DFT results

With DFT-PBEsol, we obtain for rhombohedral GaTlSe2 (gallium thallium selenide) (space group R-3m) a lowest zone-center optical phonon frequency (negative if imaginary) of 44.88 cm^-1.
Calculations on rhombohedral ScInO3 (scandium indium oxide) (space group R3c) (-4.5% biaxial strain in the (0001) plane) with DFT-r2SCAN yield a lowest zone-center optical phonon frequency (negative if imaginary) of 149.5 cm^-1.
Calculations on vacancy-ordered double perovskite Rb2SnCl6 (space group Fm-3m) with DFT-PBEsol (remark: doubtful) yield a hole effective mass mh* harmonically averaged over directions of 1.416 m0.
With DFT-PBEsol, we obtain for hexagonal Y2SSe2 (space group P-6m2) (-1% biaxial strain in the (0001) plane) an energy difference ΔE with respect to the unstrained lattice of 3.218 meV per atom and an avg. in-plane stress (+ = tension) of -1.756 GPa.
Calculations on monoclinic Bi3Fe2NiO9 (bismuth iron nickel oxide) (space group C2/m) with PBE+U yield a magnetization M of 0.0 Bohr magnetons per atom.
Calculations on tetragonal ordered Sc0.8Ga0.2N (space group I4/mmm) with PET-OMAD-S (machine-learned potential) yield a Voigt–Reuss–Hill shear modulus of 153.9 GPa, an aggregate Young's modulus Y (VRH) of 365.2 GPa, an elastic stiffness constant C11 of 402.4 GPa, an elastic stiffness constant C12 of 60.44 GPa, an elastic stiffness constant C13 of 111.5 GPa and an elastic stiffness constant C33 of 377.7 GPa.
Calculations on Sr2HfSnSe6 (space group C2/m) (at 1.5 GPa) with PBE+rVV10L yield a computed bandgap energy of 0.0 eV.
With HSE06@PBE, we obtain for a 2D form of BiSbSe3 (remark: doubtful) an electron affinity of 4.9 eV.
Calculations on cubic ZrRu3C (zirconium ruthenium carbide) (space group Pm-3m) (+4.5% shear strain between [001] and [110]) with LDA+SOC yield an electronic DOS in a window of about ±0.2 eV centered on the Fermi energy of 0.323 states/eV per atom.
Calculations on cubic Li2BiNbO6 (lithium bismuth niobium oxide) (space group Fm-3m) (on the lattice of Li2TaNbO6) with HSE03 yield a computed minimum direct band gap of 2.999 eV.
Calculations on tetragonal CaAl2TiO6 (calcium aluminum titanium oxide) (space group P4/mmm) with SCAN yield a mean atomic volume of 9 A^3/atom.
With CHGNet 0.3.0 (machine-learned potential), we obtain for Hf3Nb2Cr3N8 (space group Pm) (+1.5% biaxial strain in the (100) plane) a mean atomic volume of 11 A^3/atom.
Calculations on Ba4Hf3ZrS12 (space group P-1) (-2% uniaxial strain along [001]) with DFT-r2SCAN yield an energy difference ΔE with respect to the unstrained lattice of 3.924 meV per atom and a uniaxial stress (tension positive) of -2.551 GPa.
With DFT-r2SCAN, we obtain for delafossite LuAgO2 (at 1.5 GPa) a lattice parameter along the a axis of 3.392 Å, a length of lattice vector c of 18.67 Å, a density of 8.430 g/cm^3, a mean distance to the closest neighbouring atom of 2.100 Å and an average nearest-neighbor distance at the 2-coordinate Ag site of 2.058 Å. As measured, LuAgO2 (R-3m) at ambient pressure has a = 3.409, c = 18.588 Å (powder XRD).
Calculations on orthorhombic tridymite (silicon(IV) oxide) (space group C2221) (+1.5% biaxial strain in the (001) plane) with non-SCC DFTB (tight binding) yield a mean atomic volume of 14 A^3/atom. As measured, unstrained SiO2 (C2221) has a volume of 15.08 Å³/atom (diffraction).
With DFT-r2SCAN, we obtain for monoclinic TiPtS4 (titanium platinum sulfide) (space group C2/m) (remark: doubtful: it includes the strain energy of another functional's geometry) a formation enthalpy of -0.9 eV/atom.
Calculations on CsCl-type ruthenium monoaluminide with revPBE yield an electronic DOS in a window of about ±0.2 eV centered on the Fermi energy of 0.836 states/eV per atom and a mean Fermi speed of 5.324 10⁵ m/s.
With optB88-vdW, we obtain for rock-salt strontium monoselenide (space group Fm-3m) (at 4 GPa) a mean atomic volume of 29 A^3/atom. Experimentally, SrSe (Fm-3m) at ambient pressure has a volume of 30.23 Å³/atom (diffraction).
With PBE+D3(BJ), we obtain for trigonal WMo2ReS8 (tungsten molybdenum rhenium sulfide) (space group P3m1) (+1.5% biaxial strain in the (0001) plane) a magnetization M of 0.0 Bohr magnetons per atom.
Calculations on trigonal HfTiNb2C2N2 (space group P3m1) (+2% uniaxial strain along [11-20], other dimensions held) with DFT (LDA) yield an electronic DOS in a window of about ±0.2 eV centered on the Fermi energy of 0.225 states/eV per atom, an energy difference ΔE with respect to the unstrained lattice of 7.063 meV per atom and a uniaxial stress (tension positive) of 10.87 GPa.
With DFT-PBEsol, we obtain for L12 Ni3Fe an electronic DOS in a window of about ±0.2 eV centered on the Fermi energy of 0.733 states/eV per atom, a mean Fermi speed of 3.278 10⁵ m/s, an electron spin polarization in an energy window around EF of -58.89 %, a Voigt–Reuss–Hill shear modulus of 110.9 GPa, an aggregate Young's modulus Y (VRH) of 286.1 GPa and an elastic stiffness constant C11 of 318.1 GPa. Measurements on Ni3Fe (Pm-3m) find a C11 of 246 GPa (298 K).
Calculations on monoclinic Zn3Bi2S2Cl8 (space group C2/m) with DFT (LDA) yield a mean atomic volume of 22 A^3/atom.
Calculations on orthorhombic tellurium(IV) oxide (space group Pmc21) with GW (G0W0 from PBE) yield a computed minimum direct band gap of 4.279 eV. In experiments on TeO2 (alpha-TeO2 (paratellurite), P41212), the smallest direct gap is 3.79 eV (powder, diffuse reflectance spectroscopy).
Calculations on hexagonal RbGaSiO4 (space group P63) (on the lattice of RbAlSiO4) with DFT (LDA) yield a computed minimum direct band gap of 3.793 eV.
With PBE+D3, we obtain for rhombohedral ordered MgS0.5Te0.5 (space group R3m) (remark: doubtful) a hole effective mass mh* harmonically averaged over directions of 0.439 m0.
Calculations on Bi3Te2Se (space group P3m1) (-2.4% biaxial strain in the (0001) plane) with PBE+D3(BJ) yield an ε⊥ (normal to the (0001) plane) of 2.773 %.
With LAK, we obtain for rhombohedral Mg2TiGeO6 (space group R3) (on the lattice of Mg2SnGeO6) a computed minimum direct band gap of 3.678 eV.
Calculations on monoclinic Cd3Hg3S4Se2 (space group Cm) with SevenNet-0 (machine-learned potential) yield a mean atomic volume of 28 A^3/atom.
With DFT-PBE, we obtain for monoclinic ordered Hf0.25Zr0.75C (space group C2/m) (+3% biaxial strain in the (010) plane) a maximum distance from Zr to its first-shell neighbors of 2.432 Å and an ε⊥ (normal to the (010) plane) of -1.477 %.
With GLLB-SC, we obtain for trigonal Sc2Ge2S5 (space group P-3m1) a CBM effective mass of 0.41 m0.
With MACE-MPA-0+D3(BJ) (machine-learned potential), we obtain for monoclinic HfPtS4 (hafnium platinum sulfide) (space group P2/m) (-2% uniaxial strain along [100]) a mean atomic volume of 20 A^3/atom.
With DFT-PBEsol, we obtain for orthorhombic Co-Ir compound Co3Ir (space group Pmm2) (+3% biaxial strain in the (001) plane) an electronic DOS in a window of about ±0.2 eV centered on the Fermi energy of 1.085 states/eV per atom, an electron spin polarization in an energy window around EF of -37.76 % and a highest spin magnetic moment among all atomic sites of 1.923 μ_B.